formula; symmetry; system; method; calculated bandgap energy [eV]; lab value
BrCs₂F; P4/mbm; -; GW (G₀W₀@PBE); 6.56; -
hexagonal close-packed La; -; -0.8% biaxial strain in the (0001) plane; DFT (r2SCAN); 0.00; unstrained La (Fm-3m): band gap 0 eV (a metal, no gap)
D023 Al₃Zr; I4/mmm; at 5 GPa; DFT (r2SCAN); 0.00; Al3Zr (tetragonal, I4/mmm) at ambient pressure: band gap 0 eV (a metal, no gap)
NaBiO2; P63/mmc; on the lattice of AgBiO2; DFT-PBE; 0.30; -
HfSe₄Zr; I4̄m2; +2.25% biaxial strain in the (001) plane; MS2; 0.21; -
GaInN₂; Cm; +1.6% uniaxial strain along [100], other dimensions held; DFT-PBE; 0.24; In0.5Ga0.5N (alloy, wurtzite, P63mc): band gap 1.75 eV (film, 295 K, optical absorption)
LaLuO₃; P3m1; on the lattice of LaGdO3; DFT-PBE; 4.05; unstrained LaLuO3 (perovskite, Pnma): optical gap 5.6 eV
SSeSn; P6₃mc; -; HSE06@PBE; 1.24; SSeSn (alloy, P-3m1): band gap 1.59 eV (nanostructure, diffuse reflectance)